First-principles data

formula & space group & case & method & bulk modulus B [GPa] & lab value \\
\hline
As$_2$Sc$_3$Se & P$\bar{3}$m1 & on the lattice of Sc3As2S & PBEsol & 109 & - \\
AlSbSe$_2$Te & P3m1 & - & rev-vdW-DF2 & 37 & - \\
Nb2Cu3Ni & P63/mmc & - & MACE-MPA-0 (machine-learned potential) & 172 & - \\
MgZn2SSe2 & Imm2 & - & HSE06 & 61 & - \\
FScSe & C2/m & on the lattice of InSeF & r2SCAN+D3(BJ) & 20 & - \\
BiSbSe$_2$Te & P3m1 & on the lattice of InSbSe2Te & r2SCAN+D3(BJ) & 55 & BiSbSe2Te (alloy, R-3m): bulk modulus 46.5 GPa (high-pressure X-ray diffraction) \\
PbCd2SnS4 & Pmmm & - & PET-MAD-S 1.6 (machine-learned potential) & 60 & - \\
ScInSe2 & P-3m1 & on the lattice of ScInTe2 & PBEsol & 19 & - \\